| formula | space group | case | theory | result | experiment |
|---|---|---|---|---|---|
| monoclinic molybdenum(V) fluoride | C2/m, monoclinic | - | SCAN | average volume per atom 14.2 Å³/atom | volume = 14.65 Å³/atom (diffraction) |
| dioptase (CuSiO3·H2O) | - | - | revPBE | E_form -1.40 eV/atom | formation enthalpy = -324.8 kcal/mol for CuSiO3(H2O) (dioptase) |
| half-Heusler titanium nickel stannide | F-43m, cubic | - | optB86b-vdW | bulk elastic modulus 132 GPa | bulk modulus = 124.9 GPa |
| WB4 | P63/mmc | - | PBE+D3 | bulk elastic modulus 309 GPa | WB4 (hexagonal hP10, P63/mmc): bulk modulus = 262.5 GPa (single crystal, 295 K, single-crystal X-ray diffraction under pressure to 54 GPa) |
| cubic potassium mercuricyanide | Fd-3m, cubic | - | r²SCAN+rVV10 | average volume per atom 23.4 Å³/atom | volume = 23.61 Å³/atom (diffraction) |
| manganese germanium phosphide chalcopyrite | - | - | BLYP | E_form -0.14 eV/atom | - |
| NaClO3 | P213 | - | BEEF-vdW | unit-cell edge length a 6.722 angstrom | a = 6.58 Å (G0_1 (NaClO3 type), diffraction) |
| hexagonal Ba3ZnSb2O9 | P6_3/mmc, hexagonal | geometry optimized at the r²SCAN-D4 level | r2SCAN meta-GGA | electronic part of the relative permittivity (εel) 3.96 | - |
| O'3-NaNiO2 | C2/m | - | DFT (PBE) | spin contribution to the Ni magnetic moment 0.71 μ_B | ordered moment = 1 μB (monoclinic Jahn-Teller distorted layered structure, powder, for Ni, neutron diffraction) |
| orthorhombic molybdenum boron carbide | Cmcm, orthorhombic | - | optB88-vdW | average volume per atom 10.5 Å³/atom | - |
| hexagonal Ti2GaN | P6_3/mmc, hexagonal | - | BEEF-vdW | bulk elastic modulus 155 GPa | bulk modulus = 189 GPa (powder, synchrotron XRD in a diamond anvil cell to 50 GPa) |
| A15 Nb3Ir | - | - | AM05 | longitudinal velocity of sound 5.74 km/s; vT 3.06 km/s; Debye temperature θD 396 K | Debye temperature = 377 K (calorimetric, specific heat) |